| Formula | Symmetry | System | Method | Result | experiment |
|---|---|---|---|---|---|
| β-quartz GeO2 | P6222 | - | DFT (r2SCAN) | enthalpy of formation -1.71 eV/atom | GeO2 (amorphous): formation enthalpy = -128.4 kcal/mol, or -1.856 eV/atom (298 K) |
| tetragonal perovskite barium titanium oxide | - | +2.4% (110) biaxial strain | PET-OMAD-S (machine-learned potential) | volume 13.2 Å³/atom | unstrained BaTiO3 (P4mm): volume = 12.86 Å³/atom (diffraction) |